DFT results

Task: estimate the r2SCAN+rVV10 result for LaRu3C (space group Pm-3m).
Answer: formation enthalpy 0.0 eV/atom

Q: What does rev-vdW-DF2 give for Tl2MgTe2 (space group R-3m)?
A: The formation enthalpy is -0.5 eV/atom.

Task: estimate the G0W0 from r2SCAN (with r2SCAN's spin-orbit coupling added) result for AgI₂Tl (space group I4/mcm).
Answer: calculated spin-orbit-corrected G0W0 minimum direct gap 2.38 eV and calculated G0W0+SOC direct–fundamental gap difference 0.00 eV

Task: estimate the r2SCAN+rVV10 result for Sr3Sn2O5S2 (space group I4/mmm).
Answer: calculated E_gap 1.6 eV

Task: estimate the r2SCAN with the coupling to phonons result for Be₄Cu (space group I4/m) (spin-orbit: if heavy).
Answer: r2SCAN electronic specific heat coefficient γ, including any spin-orbit correction 3.10 mJ/(mol K²)

Task: estimate the r2SCAN+U result for Mo₂NaO₄ (space group P1̄).
Answer: magnetization M 0.0 μ_B/atom

Task: estimate the r²SCAN result for W4B3 (space group C2/m).
Answer: bulk elastic modulus 331 GPa

Task: estimate the r²SCAN result for Al₄NiZn (space group P4/nbm) (spin-orbit: if heavy).
Answer: line resistivity at 8 nm linewidth and 300 K (square cross-section, r2SCAN with any spin-orbit coupling correction) 20.3 μΩ-cm

Q: What does HSE06 give for Mg₃Mn₂Mo₇N₁₄OZn₃ (space group P3m1)?
A: The calculated minimum vertical gap between the valence and conduction bands is 1.50 eV.

Q: What does r²SCAN give for a (1 1 0) slab of AgNSc₃ (space group Pm3̄m)?
A: The E_vac − EF is 2.8 eV.

Q: What does HSE06 give for GaGeNbO6 (space group P-421m)?
A: The calculated E_gap is 3.4 eV.

Task: estimate the r2SCAN+rVV10 result for CsSbSe₂Te₂ (space group P1̄).
Answer: formation enthalpy -0.5 eV/atom

Experimentally, Ga2Se3 (F-43m) has a refractive index of 2.7 (Wemple-DiDomenico fit to the index from reflectance below the gap).
Q: What does r2SCANh, of the electrons alone, at long wavelengths give for beta-Ga2Se3 (space group Cc)?
A: The birefringence is 0.064 and the real part of the refractive index is 2.561.

Experiment gives VO (Fm-3m) a volume of 8.74 Å³/atom (diffraction).
Task: estimate the r2SCAN+U result for VO (space group Cmcm).
Answer: average volume per atom 10 Å³/atom

Task: estimate the r²SCAN result for Ca₂Cl₂O (space group Ibam).
Answer: interband spacing to the next-higher band at the electron band edge 1.41 eV, minimum energy spacing between the highest and second-highest valence bands near the band edge 0.21 eV, smallest principal effective mass of holes 1.31 m_0, magnitude of the exchange splitting of the valence band edge 0.00 eV and VB1–VB2 splitting at the VBM 0.35 eV

Task: estimate the r²SCAN result for AlC₄NSi₄ (space group P3m1).
Answer: bulk elastic modulus 223 GPa

Task: estimate the HSE06 result for AsBa₂MgP (space group Cmc2₁).
Answer: calculated E_gap 1.6 eV

Task: estimate the r2SCAN+U result for MnO₆PdPt₂ (space group R3) (remark: without scattering by spins).
Answer: κph,a (300 K, r2SCAN+U BTE) 17.45 W/m-K, κ_lat,b (300 K, BTE, r²SCAN+U) 17.45 W/m-K, c-axis lattice thermal conductivity at 300 K from the Boltzmann transport equation with r2SCAN+U 9.60 W/m-K, lattice thermal conductivity along the most conductive direction at 300 K (BTE, r2SCAN+U) 17.45 W/m-K and orientation-averaged κph at 300 K with all elements monoisotopic (Boltzmann transport, r2SCAN with a Hubbard U correction) 14.97 W/m-K

Task: estimate the Boltzmann equation in r2SCAN+U result for B₆FeO₁₈Sr₆Y (space group R3̄) (remark: without scattering by spins).
Answer: lattice thermal conductivity anisotropy κ_max/κ_min at 300 K (r2SCAN+U, BTE) 1.14, lattice thermal conductivity along the least conductive direction at 300 K (r2SCAN+U) 1.90 W/m-K and orientation-averaged phonon thermal conductivity at T = 300 K from r²SCAN+U Boltzmann transport calculations 1.94 W/m-K

Q: What does r²SCAN give for a (1 1 2) slab of CoMnZn₂ (space group I4/mmm)?
A: The γ_surf is 1.6 J m-2.

Task: estimate the HSE06 result for Be₂Nb₂O₇ (space group P1̄) (temperature: 300).
Answer: HSE06 BTE lattice thermal conductivity κL in the best-conducting direction at 300 K 11.16 W/m-K, Tr(κL)/3 of the isotope-pure crystal at 300 K from the phonon Boltzmann equation with HSE06 9.90 W/m-K, 4ph share of the total scattering rate of heat-carrying phonons at 300 K (HSE06 phonon BTE) 8.7 %, HSE06 BTE mean free path Λ50 at 50% thermal conductivity accumulation at 300 K 51.8 nm, 300 K lattice thermal conductivity (LTC) along a from the Peierls–Boltzmann equation using HSE06 9.41 W/m-K and κph,b (300 K, HSE06 BTE) 10.77 W/m-K

Q: What does r2SCAN+rVV10 give for Al₃SbTe₃ (space group Amm2)?
A: The density ρ is 4.34 g cm⁻³, the E_compound − E_competing phases is 70 meV/atom and the cohesive energy per atom is 3.45 eV/atom.

Q: What does HSE06 give for Bi₂Cs₅PSn (space group Pnma)?
A: The calculated minimum vertical gap between the valence and conduction bands is 0.99 eV and the calculated SOC-corrected band gap is 0.78 eV.

Task: estimate the r2SCAN+rVV10 result for the (110) surface of MgIn3ON3 (space group Pmc21).
Answer: γ_surf 1.5 J m-2